Simulation summary

We ran MS-PBEl on NbSiZr(010) (space group Pnma) (7.2 Å thick film) (remark: doubtful: it includes the strain energy of another functional's geometry) and found that its surface energy is 2.4 J/m2. When zinc substituting for palladium (ZnPd) (next to 12 Cu) in Cu7Pd3 (space group P-1) (substituted fraction x = 1/9) is calculated with PET-OMat-S (machine-learned potential), the substitution energy is 0.1 eV. We ran r²SCAN+SOC on a neutral vacancy on the carbon sublattice (VC) (next to 5 Hf and 1 Ta) in C7Hf5Ta2 (space group P-1) (cell size N_atoms = 28) and found that its density of states within about 0.4 eV of the Fermi level is 0.211 states/eV per atom. We ran r²SCAN on a (10-10)-oriented film of CoGeSc (around 11 Å in thickness, indices relative to the ordered structure's axes) and found that its density of states within about 0.2 eV of the Fermi level is 0.772 states/eV per atom. We ran r²SCAN on cadmium substituting for magnesium (CdMg) in Mg2Pt9Y (space group P4/mmm) (substituted fraction x = 1/4) and found that its lattice constant a is 4.012 Å, its lattice constant c is 11.93 Å, its mean distance from the doped site to its 12 nearest neighbours is 2.824 Å and its change in volume per atom is 0.989 %. When copper substituting for iron (CuFe) in Co2Fe (space group P-3m1) (substituted fraction x = 1/12) is calculated with r²SCAN+rVV10 (remark: doubtful: it includes the strain energy of another functional's geometry), the substitution energy is 0.8 eV. When the neutral barium self-interstitial (Ba_i) in BaHf2O6Pb (space group Amm2) (cell size N_atoms = 30) is calculated with GGA-PBEsol, the calculated widest gap near the Fermi level is 1.042 eV and the calculated gap between filled and empty levels is 0.342 eV. We ran GGA-PBEsol on CaGeO4Pb (space group Fdd2) and found that its mean electronic relative permittivity is 4.548 and its long-wavelength refractive index (mean over directions) is 2.132. We ran GGA-PBEsol on Co5Fe(010) (space group Cmmm) (10.5 Å thick film) and found that its work function is 4.7 eV. When a neutral vacancy on the silver sublattice (VAg) in AgNiO4Pt (space group Imma) (28-atom supercell, referenced to the pure elements) is calculated with BEEF-vdW (remark: doubtful: it includes the strain energy of another functional's geometry), the defect formation energy is 0.4 eV. When ordered NaInAs0.25P0.75 (space group P1) is calculated with LDA (remark: doubtful: it includes the strain energy of another functional's geometry), the energy of mixing from NaInP and NaInAs in the C2/m structure is 1.022 meV/atom. We ran WC on OS2Sb2 (space group C2/m) and found that its energy of formation is -0.7 eV/atom. We ran r²SCAN on ordered Si0.25Ge0.75O2 (space group Cc) and found that its mean distance from Si to its 4 nearest neighbours is 1.622 Å and its mean distance from Ge to its 4 nearest neighbours is 1.739 Å. We ran PBEsol+DMFT on NiF4 (space group P-1) and found that its largest lasting moment of a d shell in the paramagnet is 1.932 μB and its largest instantaneous moment of a d shell is 1.949 μB. We ran MS0 on Al2GaIn3P6 (space group C222) and found that its hole mass (harmonic mean over directions) is 0.271 m_e. We ran r²SCAN+rVV10 on Al3Co3NbTa (space group P4mm) and found that its density of states within about 0.4 eV of the Fermi level is 0.606 states/eV per atom, its spin polarisation near the Fermi level is -8.91 % and its largest spin moment on one atom is 1.403 μB. We ran r²SCAN on neutral antisite calcium on the barium sublattice (CaBa) in ordered Ba0.5Ca0.5Au (space group Fm-3m) (32-atom supercell, referenced to the pure elements) and found that its defect formation energy is -0.3 eV. When GaAl5As3Sb3 (space group Pm) is calculated with r²SCAN, the calculated widest gap near the Fermi level is 1.133 eV and the calculated gap between filled and empty levels is 1.133 eV. We ran MEAM (force field) on Al5Pd6 (space group Immm) and found that its lowest optical phonon at the zone centre (negative if imaginary) is 77.09 cm⁻¹. When the (010) surface of Cd2P3I (space group C2/c) (4.6 Å film) is calculated with HSE, the calculated band gap is 0.9 eV. Experimentally, bulk Cd2P3I (C2/c) has a band gap of 1.74 eV (powder). When a sheet of SnSe5 (space group C2/m) (4 layers) is calculated with TASK, the electron affinity is 4.9 eV. We ran PBEsol+DMFT on LuNi (space group Pnma) and found that its largest lasting moment of a d shell in the paramagnet is 0.029 μB, its largest instantaneous moment of a d shell is 0.993 μB and its mass enhancement of the quasiparticles is 1.102. We ran rVV10 on an atomically thin sheet of ordered HfS1.75Se0.25 (space group Cm) (1 monolayer) and found that its calculated smallest direct gap is 1.112 eV. When In3As2Sb (space group Cmc21) is calculated with r²SCAN, the volume is 31 Å³/atom.